Simulation summary

MgIn2SnAs4 [I-42m], at 2 gigapascals by PBEsol+D3(BJ) → volume 26.1 A^3/atom
D019 WCo3 [P6_3/mmc], -1% strain applied along the [0001] axis by r2SCAN+rVV10 → volume 11.2 A^3/atom; vs lab value: unstrained WCo3 (P63/mmc): volume = 11.69 Å³/atom (diffraction)
Cd5ZnSe4Te2 [P3m1] by PBEsol+D3 (remark: doubtful: it includes the strain energy of another functional's geometry) → E_form -0.44 eV/atom
LuScCu2O2Te2 [P4mm], lattice parameters set to LuScCu2O2Se2 values by PBEsol+U+D3(BJ)-ATM → lowest optical phonon frequency at Γ (imaginary shown as negative) 85.08 cm^-1
TaRuP [F-43m], on the lattice of TaRuAs by DSH → calculated E_g^dir 1.569 eV
Zr2NbC2N [P-3m1] by MS2 → E_form -1.15 eV/atom
MgGaAlSeS2Te [P1], (001) plane strained biaxially by +0.8% by r2SCAN → lattice parameter along the a axis 5.720 Å, lattice parameter b 5.977 Å, c-axis lattice parameter 6.555 Å, density 3.613 g/cm³, mean nearest-neighbour (NN) spacing 2.370 Å, d_min(S–first shell) 2.267 Å
AuCd-type NbPt by r2SCAN+rVV10 → electronic density of states near the Fermi level (within about 0.4 eV) 0.786 states/eV per atom